Within SG4, neutral antisite nitrogen on the carbon sublattice in trigonal VW4CN4 (space group P3m1) (40-atom supercell) (remark: doubtful: the cells may differ in a second way, such as a distortion that only some of them made, so their differences needn't come from the stated change) is found to have a near-Fermi-level density of states (DOS, window half-width ≈ 0.4 eV) of 0.400 states/eV per atom.
hexagonal V2RhC (11-20) (space group P63/mmc) (5.7 Å slab) was studied in HSE06, where its near-Fermi-level density of states (DOS, window half-width ≈ 0.2 eV) equals 0.583 states/eV per atom.
Substitutional cadmium on the copper site in monoclinic CoCuF6 (space group C2/m) (1/4 substitution) was studied in r2SCAN+rVV10, where its a equals 4.855 angstrom, its unit-cell edge length b equals 8.203 angstrom, its c lattice constant equals 4.875 angstrom, its mean dopant–neighbour distance over the 6 closest atoms equals 2.197 angstrom and its change in cell volume per atom equals 3.886 %.
Within r2SCAN+D4, a neutral Ga vacancy (next to 8 Al and 4 Ga) in Ga5Al7 (space group C2/m) (36-atom cell) is found to have a near-Fermi-level density of states (DOS, window half-width ≈ 0.4 eV) of 0.380 states/eV per atom.
Zr4SnC2Se (space group P-6m2) was studied in optB86b-vdW (remark: doubtful), where its near-Fermi-level density of states (DOS, window half-width ≈ 0.4 eV) equals 0.301 states/eV per atom.
tetragonal HfSe (space group I41md) was studied in HSE06, where its calculated VBM–CBM gap equals 0.17 eV.
Within PET-OMat-S (machine-learned potential), a neutral Rh vacancy (next to 12 Rh) in FeRh4 (space group I4/mmm) (25-atom cell, Rh-rich) (remark: not the ground state) is found to have a formation energy E_f of 1.65 eV.
Within r²SCAN, substitutional chlorine on the sulfur site in monoclinic KNa2PO3S (space group Cm) (1/4 substitution) is found to have a substitution energy of 0.80 eV.
The neutral nickel vacancy in rhombohedral SrNi2As2O8 (space group R-3) (52-atom supercell) was studied in r²SCAN, where its net magnetic moment of the simulation cell (spin only) equals 12 Bohr magnetons and its largest atomic spin magnetic moment equals 1.627 Bohr magnetons.
rhombohedral NaYTl2Cl6 (space group R-3) was studied in PBEsol, where its hole effective mass mh* harmonically averaged over directions equals 5.168 m_0, its Voigt–Reuss–Hill shear modulus equals 5.75 GPa, its isotropic Young's modulus in the Voigt–Reuss–Hill (VRH) scheme equals 15.47 GPa, its elastic stiffness coefficient c11 equals 27.94 GPa and its elastic stiffness coefficient c12 equals 16.82 GPa.
orthorhombic Ca2Pd5PtAl4 (space group Cmmm) was studied in TPSS (remark: doubtful), where its near-Fermi-level density of states (DOS, window half-width ≈ 0.4 eV) equals 0.281 states/eV per atom.
Within r²SCAN, trigonal In2GaAs2Sb (10-10) (space group P-3m1) (10.2 Å slab) (remark: doubtful) is found to have a near-Fermi-level density of states (DOS, window half-width ≈ 0.2 eV) of 0.272 states/eV per atom.
Within PET-OMAD-S (machine-learned potential), monoclinic Zn2Si2AsP3 (space group C2) is found to have a Voigt–Reuss–Hill shear modulus of 49.97 GPa, an isotropic Young's modulus in the Voigt–Reuss–Hill (VRH) scheme of 125.3 GPa, an alloy formation enthalpy from the I-42d parent compounds ZnSiP2 and ZnSiAs2 of 3.952 meV per atom, a ν (Hill average) of 0.254, a polycrystalline longitudinal sound velocity of 6.306 km/s and a polycrystalline transverse sound velocity of 3.621 km/s.
Within PET-OMat-S (machine-learned potential), hexagonal Hf6GeAs2 (space group P-62m) is found to have an average volume per atom of 19.4 A^3/atom.
tetragonal Ti3Pd5 (space group P4/mmm) was studied in EV93, where its near-Fermi-level density of states (DOS, window half-width ≈ 0.4 eV) equals 0.790 states/eV per atom.
Within r²SCAN, tetragonal Ba3PbTi2Nb2O12 (space group I4mm) is found to have a formation energy of -3.10 eV atom⁻¹.
Substitutional manganese on the magnesium site in pyrite-type MgO2 (1/16 substitution) was studied in PBEsol (remark: doubtful), where its calculated largest eigenvalue gap in the neighborhood of the Fermi level equals 1.493 eV. As measured, MgO2 (Pa-3) has an optical gap of 4.41 eV (nanostructure, UV-Vis absorption).
tetragonal CuSn4 (101) (space group P4/nbm) (6.4 Å slab) was studied in HSEsol (remark: doubtful: it includes the strain energy of another functional's geometry), where its surface energy γ equals 0.52 J m⁻².
A neutral N-on-Cl antisite in BaN3Cl (space group P21/m) (30-atom cell, from the pure elements) was studied in r2SCAN+rVV10, where its formation energy E_f equals 6.73 eV.
The (110) surface of FrTlCl3 (space group Fm-3m) (15.6 Å film) was studied in r2SCAN+D4, where its electron affinity equals 4.78 eV.
Within PET-OMat-S+D3(BJ) (machine-learned potential), substitutional barium on the rubidium site in tetragonal CsRbBr2F2 (space group I4mm) (1/5 substitution) is found to have a substitution energy of -2.77 eV.
Within r2SCAN0, substitutional chlorine on the oxygen site (site 3 of 4) in orthorhombic Na2Ca2C3O9 (space group Amm2) (doped with 2.78% chlorine) (remark: doubtful: the cell isn't fully relaxed) is found to have a calculated largest eigenvalue gap in the neighborhood of the Fermi level of 4.717 eV, a calculated HOMO-LUMO gap of 4.717 eV, a net magnetic moment of the simulation cell (spin only) of 1 Bohr magnetons and a largest atomic spin magnetic moment of 0.226 Bohr magnetons. In experiments on undoped Na2Ca2C3O9 (Amm2), the optical gap is 6.05 eV (powder, UV cutoff edge in diffuse reflectance).
orthorhombic HgZnS2 (space group Pmn21) was studied in r²SCAN (remark: doubtful), where its hole effective mass mh* harmonically averaged over directions equals 0.310 m_0.
orthorhombic BaAu2GeTe4 (010) (space group I222) (15.9 Å slab) was studied in r²SCAN, where its ionization potential equals 5.35 eV.